Calculated properties

With r2SCAN, we obtain for CsCl-type CoTi(110) (16.9 Å slab) (remark: doubtful) a work function Φ of 4.15 eV.
With r2SCAN, we obtain for the (110) surface of NbFeSb in F-43m (4.2 Å film) (remark: doubtful) an electron affinity χ of 4.06 eV.
With LDA, we obtain for a chlorine substitutional on selenium (site 1 of 2) in 3R-MoSe2 in R3m (4.17% Cl doping, -0.75% biaxial strain in the (0001) plane) a calculated largest energy gap near the Fermi level of 0.689 eV and a calculated energy of the lowest unoccupied state relative to the highest occupied state of 0.000 eV. As measured, MoSe2 (R3m) has an optical gap of 1.54 eV (nanostructure, 1 layer, photoluminescence).
With PBE, we obtain for a neutral tellurium monovacancy in rock salt PbTe in Fm-3m (cell size N_atoms = 32) a mean outward relaxation of the nearest neighbours around the defect of -0.123 Å and a maximum host-atom displacement of 0.562 Å.
Calculations on BeTe in F-43m with r2SCAN yield a unit-cell parameter a of 5.662 Å. In the lab, it shows a = 5.61 Å (sphalerite).
Calculations on YGaO3 in R3c with PBE yield a compression modulus of 129 GPa.
Calculations on PdPtGe in Pm with MACE-MPA-0 (machine-learned potential) yield a compression modulus of 174 GPa.
Calculations on WMoSi4 in C2/m with MACE-MPA-0 (machine-learned potential) (remark: without LO-TO splitting) yield an ω_max(Γ) of 400 1/cm.
Calculations on LuYNi2In in Amm2 with MACE-MPA-0 (machine-learned potential) yield an atomic volume of 20.1 Å3/atom.
Calculations on a neutral sulfur monovacancy in CdS in R3m (Cd-rich chemical potentials, 32 atoms per supercell, biaxial ε_∥ = -0.75% in (111)) with r2SCAN yield an energy of formation of 1.22 eV.
With HSE06@PBE, we obtain for an atomically thin sheet of BiTeCl in P6_3mc (N = 3 layers) a calculated electronic band gap of 0.89 eV. Measurements on BiTeCl (P63mc) find a band gap of 0.77 eV (an absorption edge that doping may raise slightly, at 5 K, by infrared transmission, on thin flakes).
Calculations on WTiC2(11-20) in R-3m (9.1 Å slab) with r2SCAN yield a work function Φ of 4.17 eV.
Calculations on Nb3O7F in Cmmm with SevenNet-0 (machine-learned potential) yield an atomic volume of 12.7 Å3/atom.
With PBE, we obtain for the (010) surface of ZrO2 in Pca21 (15.3 Å film) a valence band maximum below the vacuum level of 7.00 eV.
With PBE+rVV10L, we obtain for the (100) surface of HfCoNiSi2 in I-4m2 (5.5 Å film) a work function Φ of 4.66 eV.
Calculations on an aluminum substitutional on germanium (4-fold site) in Hf2PtNiGe2 in R3m (1 of 8 replaced) with PBEsol yield a calculated largest energy gap near the Fermi level of 0.690 eV and a calculated energy of the lowest unoccupied state relative to the highest occupied state of 0.000 eV.
With PBE+rVV10L, we obtain for TaPt3S2Se6 in Pm a DOS near E_F (about ±0.4 eV) of 0.266 states/eV per atom.
Calculations on an atomically thin sheet of 1T-PtSSe (N = 4 layers) with optB88-vdW yield a cleaving energy of 0.57 J m-2.
Calculations on Bi2Sb2STe2Se3 in Cm with rVV10 (remark: doubtful: it includes the strain energy of another functional's geometry) yield an energy of mixing ΔE_mix (reference states: Bi2Sb2STe5 and Bi2Sb2SSe5, both in space group C2/m) of -9.795 meV per atom.
With r2SCAN, we obtain for In2AlP2Sb(11-20) in P-3m1 (3.8 Å slab) an average nearest-neighbour interatomic distance of 2.484 Å, a geometric slab thickness excluding atomic radii of 2.841 Å and a min. internuclear distance of 2.328 Å.
Calculations on ordered Ge0.8Si0.2(100) in C2/m (slab thickness 17.4 Å, H-passivated) with HSE06@PBE yield a calculated electronic band gap of 1.19 eV. In the lab, bulk Ge0.8Si0.2 (diamond, random alloy, Fd-3m) shows a band gap of 0.85 eV (300 K).
With PBEsol, we obtain for a neutral Pd vacancy (site 2 of 3) in Y3Pd4 in R-3 (28-atom cell, Pd-rich) an energy of formation of 1.69 eV.
Calculations on ordered ZnSn0.5Ge0.5N2 in Pc with PBE yield a calculated electronic band gap of 0.68 eV.
With PBE, we obtain for the (11-20) surface of TaNbC2 in P-6m2 (9.1 Å film) (remark: doubtful: it includes the strain energy of another functional's geometry) a surface energy γ of 2.65 J m-2.
Calculations on CaCr2O4 in Fd-3m with PBEsol yield a harmonic mean of the directional hole effective masses of 2.906 mₑ and a largest local magnetic moment (spin contribution) of 2.843 μ_B. Experiment gives CaCr2O4 (Pnma) an ordered moment of 2.88 μB (for Cr, 1.5 K, neutron powder diffraction).
Calculations on the (10-10) surface of wurtzite ZnS in P63mc (13.1 Å film) with PBE (remark: doubtful: it includes the strain energy of another functional's geometry) yield a surface energy γ of 0.39 J m-2.
With rev-vdW-DF2, we obtain for NiTeSe in P3m1 a DOS near E_F (about ±0.4 eV) of 0.501 states/eV per atom.
With PBEsol, we obtain for TiSi(010) in Cmmm (8.3 Å slab) a surface energy γ of 1.39 J m-2.
Calculations on a silver substitutional on nickel in Co3NiSi8 in Pm-3m (1 of 4 replaced) with PET-OMat-S (machine-learned potential) yield a substitution energy E_sub of 2.84 eV.
With PBE, we obtain for RbAgHfTe3(010) in P2_1/m (12.5 Å slab) a calculated minimum direct energy gap of 1.113 eV.
Calculations on NiAs-type NiBi(10-10) (14.2 Å slab) with LDA (remark: doubtful: it includes the strain energy of another functional's geometry) yield a surface energy γ of 1.07 J m-2.
Calculations on an arsenic substitutional on bismuth in a sheet of LaBiO2I2 (1 of 4 replaced) with PBE+rVV10L (remark: doubtful) yield a valence band maximum below the vacuum level of 6.43 eV.